titanium vanadium nitride TiVN [P4/mmm, #123] by PET-OMat-S (machine-learned potential) → V/N 11.6 Å3/atom
vanadium phosphide V3P [Pm-3n, #223] by PBEsol → V/N 11.9 Å3/atom
ordered Cd0.5Hg0.5S [P-4m2, #115], 1 + 1 superlattice by Stillinger-Weber (force field) → V/N 25.0 Å3/atom
Ga4N3As [Cm] by vdW-DF3-opt2 → V/N 14.1 Å3/atom
zinc nitride ZnN6 [C2, #5], +2% uniaxial strain along [100] by PET-MAD-S 1.6 (machine-learned potential) → V/N 14.5 Å3/atom
Zr3S4Te2 [P3m1], -2% biaxial strain in the (0001) plane by rVV10 → V/N 25.1 Å3/atom
L10 titanium aluminide, -2% uniaxial strain along [001] by r2SCAN → V/N 15.9 Å3/atom
cadmium germanium phosphide chalcopyrite, +1% biaxial strain in the (001) plane by HSE06 → V/N 22.7 Å3/atom [measured: unstrained CdGeP2 (I-42d): volume 22.15 Å³/atom (diffraction)]
ordered Hg0.8Cd0.2Se0.4Te0.6 [Imm2, #44] by PET-OMat-S (machine-learned potential) → V/N 34.3 Å3/atom
Al2Ga4NSb5 [P3m1, #156] by vdW-DF-cx → V/N 26.8 Å3/atom
MgLu2GeO6 [R3], -2.4% biaxial strain in the (0001) plane by r²SCAN+SOC → V/N 10.8 Å3/atom
Hf-Zn compound HfZn [P4/nmm, #129] by HSE06 → V/N 18.6 Å3/atom
Nb-Pd compound Nb2Pd [P4/nmm, #129] by PBEsol → V/N 16.6 Å3/atom
Cl6NaRbTe [P312, #149], -3.6% uniaxial strain along [1-100] by r²SCAN+D3(BJ) → V/N 32.1 Å3/atom
La-Au compound La3Au [P4/mmm, #123] by PBEsol → V/N 29.5 Å3/atom
sodium hydrogen selenide [R3m, #160] by r2SCAN → V/N 19.3 Å3/atom
Sn5Si3 [Cm] by rev-vdW-DF2 → V/N 29.7 Å3/atom
Ti-Mo-Ir compound Ti4MoIr3 [I4/mmm, #139] by PBEsol → V/N 14.6 Å3/atom
ordered MgS0.2Se0.8 [I4/mmm, #139] by PBEsol → V/N 19.7 Å3/atom
Zn-Pt-In compound ZnPt2In [Pmm2, #25] by r²SCAN+SOC → V/N 16.0 Å3/atom
BaPd2Ag4 [I4/mmm] by PET-OMAD-S (machine-learned potential) → V/N 19.3 Å3/atom
molybdenum aluminum tin carbide Mo4AlSnC2 [P-6m2, #187] by LDA → V/N 13.6 Å3/atom
yttrium indium sulfide Y2In2S [R-3m, #166], +2% biaxial strain in the (0001) plane by r²SCAN+D3(BJ) → V/N 26.8 Å3/atom
iron aluminum silicide Fe2AlSi [P4/mmm, #123] by r2SCAN → V/N 10.8 Å3/atom